DFT results

Calculations on B2NP (R3m, No. 160) ((0001) plane strained biaxially by +2%) with DFT (LDA) (remark: without LO-TO splitting) yield a highest zone-center phonon frequency of 1019 cm-1.
With DFT (LDA), we obtain for YSeH (P-6m2, No. 187) ([11-20] axis strained uniaxially by +1.2%) (remark: without LO-TO splitting) a highest zone-center phonon frequency of 1135 cm-1.
With MACE-MPA-0+D3(BJ) (machine-learned potential), we obtain for InScO3 (I4/mcm, No. 140) (remark: without LO-TO splitting) a highest zone-center phonon frequency of 946 cm-1.
Calculations on B5AlSb6 (P3m1, No. 156) with PET-OMAD-S (machine-learned potential) (remark: without LO-TO splitting) yield a highest zone-center phonon frequency of 593 cm-1.
Calculations on AlInSb2 (P-4m2, No. 115) (P = 4 GPa) with DFT-PBE (remark: without LO-TO splitting) yield a highest zone-center phonon frequency of 325 cm-1.
Calculations on a 2D slab of hafnium disulphide (uniaxial strain of +1.5% in the sheet plane, transverse to the shortest primitive vector) with DFT-PBEsol (remark: without LO-TO splitting) yield a highest zone-center phonon frequency of 321 cm-1.
Calculations on Cd4S3Te (P3m1) with DFT-PBEsol (remark: without LO-TO splitting) yield a highest zone-center phonon frequency of 290 cm-1.
With rev-vdW-DF2, we obtain for 3R graphite (carbon) (remark: without LO-TO splitting) a highest zone-center phonon frequency of 1556 cm-1. Experimentally, C (diamond, Fd-3m) has a highest zone-centre phonon of 1332.3 cm⁻¹ (triply degenerate, only first-order mode, Raman).
Calculations on cubic potassium niobium oxide ([111] axis strained uniaxially by -1.2%) with PET-MAD-S 1.6 (machine-learned potential) (remark: without LO-TO splitting) yield a highest zone-center phonon frequency of 456 cm-1. In the lab, unstrained KNbO3 (cubic, Pm-3m) shows a highest zone-centre phonon of 826 cm⁻¹ (710 K, LO3 mode, IR reflectance).
With DFT (r2SCAN), we obtain for hafnium mononitride (P63/mmc, No. 194) (remark: without LO-TO splitting) a highest zone-center phonon frequency of 656 cm-1.
With r2SCAN+rVV10, we obtain for wurtzite indium(III) antimonide (P63mc, No. 186) (remark: without LO-TO splitting) a highest zone-center phonon frequency of 179 cm-1. In experiments on InSb (zinc blende, F-43m), the highest zone-centre phonon is 180 cm⁻¹ (Raman spectroscopy).
With PET-OMAD-S (machine-learned potential), we obtain for cubic perovskite rubidium cadmium trichloride (remark: without LO-TO splitting) a highest zone-center phonon frequency of 248 cm-1.